| Crystal | Space group | System | Theory | Remark | Result | expt. |
|---|---|---|---|---|---|---|
| Sc3Al2InN6 | P1 | P1 order | r²SCAN | - | formation enthalpy -1.47 eV per atom | - |
| rutile ZnF2 | P42/mnm | - | PBEsol | - | mean atomic volume 11.6 Å³/atom | volume 11.56 Å³/atom (293 K, diffraction) |
| α-Ga4GeO8 | - | at 6 GPa | BLYP | - | mean atomic volume 11.3 Å³/atom | Ga4GeO8 (C2/m) at ambient pressure: volume 10.84 Å³/atom (diffraction) |
| BaSnGe3O9 | P-6c2 | at 8 GPa | HSE06@PBE | - | calculated Eg (direct) 5.349 eV | - |
| CPb3 | Pm | - | LDA | - | mean density of states in a window of roughly ±0.4 eV centred on EF 0.398 states/eV per atom | - |
| Si2GeSn | P-4m2 | -3% uniaxial strain along [001] | MACE-MPA-0 (machine-learned potential) | without LO-TO splitting | highest phonon wavenumber at q = 0 (without LO–TO splitting) 318 cm^-1 | - |
| ScGaAl2N4 | Pm | +0.75% strain applied along the [010] axis | PBEsol | - | mean atomic volume 11.6 Å³/atom | - |
| ZrHf2C2Si | P3m1 | (0001) plane strained biaxially by -3.6%, remaining dimensions unchanged | PBEsol | - | mean density of states in a window of roughly ±0.2 eV centred on EF 0.238 states/eV per atom; strain energy 56.55 meV per atom; direction-averaged in-plane stress σip (positive for tension) -18.58 GPa | - |
| LaMn2Si2 | I4/mmm | +1.5% strain applied along the [110] axis | PBE | - | mean atomic volume 17.2 Å³/atom | unstrained LaMn2Si2 (I4/mmm): volume 18.03 Å³/atom (diffraction) |
| NdMnO3 | Pm-3m | - | WC | not the ground state | net magnetization 1.32 μ_B/atom | - |
| antifluorite Li2Te | - | -4.5% strain applied along the [001] axis | PBE | without LO-TO splitting | highest phonon wavenumber at q = 0 (without LO–TO splitting) 323 cm^-1 | - |
| GaSe | - | sheet, biaxially strained in plane by -1.2% | r²SCAN | - | conduction band minimum below the vacuum level 3.36 eV | - |
| Os4CdB4Pb | Cmmm | on the lattice of Fe4CdB4Pb | PBE | - | mean density of states in a window of roughly ±0.2 eV centred on EF 0.385 states/eV per atom | - |
| Y3ScO6 | Cm | at the lattice parameters of Y3LuO6 | PBE | - | calculated Eg (direct) 4.056 eV | - |
| HfTi2IrSi4 | Pm | (001) in-plane biaxial strain of -1.5% | PBEsol | - | mean density of states in a window of roughly ±0.2 eV centred on EF 0.498 states/eV per atom; strain energy 4.904 meV per atom; direction-averaged in-plane stress σip (positive for tension) -3.349 GPa | - |
| Co2Pt3PdSi3 | Amm2 | +1.5% strain applied along the [100] axis | PBEsol | - | mean atomic volume 13.5 Å³/atom | - |
| BiVS4 | P-6m2 | - | PBE | - | net magnetization 0.14 μ_B/atom | - |
| KAu3NI | P3m1 | - | PET-OMAD-S (machine-learned potential) | - | bulk elastic modulus 23 GPa | - |
| TaGe2 | P6222 | (0001) in-plane biaxial strain of +2.25% | PBEsol | - | lattice parameter a 5.055 Å; lattice parameter c 6.688 Å; mass per unit volume 10.98 g/cc; average nearest-neighbour interatomic distance 2.659 Å; distance from germanium to the closest atom in its first coordination shell 2.654 Å; distance from Ge to its farthest first-shell neighbor 2.938 Å | unstrained TaGe2 (CrSi2 type, P6222): a = 4.958, c = 6.751 Å, density 11.28 g/cm³ (pycnometric) |
| Nb2C | P-3m1 | (0001) in-plane biaxial strain of +1.6% | PBE | - | lowest Γ-point phonon frequency excluding acoustic modes (imaginary reported as negative) 143.4 cm^-1 | - |
| TiCl2 | Fm-3m | - | SevenNet-l3i5 (machine-learned potential) | - | formation enthalpy -1.10 eV per atom | TiCl2 (P-3m1): formation enthalpy -123 kcal/mol (298 K) |
| Pb2TiSiO6 | P4/mmm | - | SevenNet-l3i5 (machine-learned potential) | - | lowest Γ-point phonon frequency excluding acoustic modes (imaginary reported as negative) -282.2 cm^-1 | - |
| ZrSi | Fm-3m | - | r²SCAN | - | bulk elastic modulus 116 GPa | - |
| CsCl-type TiRu | - | at 2 GPa | PBEsol | - | mean atomic volume 14.0 Å³/atom | TiRu (Pm-3m) at ambient pressure: volume 14.42 Å³/atom (diffraction) |
| Zn4SSe2Te | P3m1 | (0001) in-plane biaxial strain of +2.4% | r²SCAN | - | strain component in the direction normal to (0001) -1.309 % | - |
| ZnTiO3 | R-3c | - | SevenNet-0 (machine-learned potential) | - | mean atomic volume 10.6 Å³/atom | - |
| WTa2N3 | P-6m2 | at the lattice parameters of WMo2N3 | PBEsol | - | average nearest-neighbour interatomic distance 2.169 Å; avg. NN distance at the Ta site (6 neighbors) 2.183 Å | - |
| TeSe5 | C2 | +2.4% biaxial strain in the (001) plane, other dimensions held | PBE+D3(BJ) | - | mh* (harmonic average over directions) 0.222 m_e; strain energy 2.938 meV per atom; direction-averaged in-plane stress σip (positive for tension) 0.994 GPa | - |
| InAl5N6 | Cm | - | rSCAN | - | calculated Eg (direct) 3.185 eV | - |
| Cu5In3 | P-6m2 | - | PBE | - | formation enthalpy 0.07 eV per atom | - |
| VNbO4 | P-421m | antiferromagnetic order between adjacent (100) planes | PBE | - | maximum spin magnetic moment on a single atom 1.493 μ_B; relative energy vs. FM start 148.7 meV per V atom | - |
| ordered Mg0.5Zn0.5O | P3m1 | +4.5% [1-100]/[11-20] shear strain | r²SCAN | - | strain energy 3.417 meV per atom; shear stress τ 2.065 GPa | - |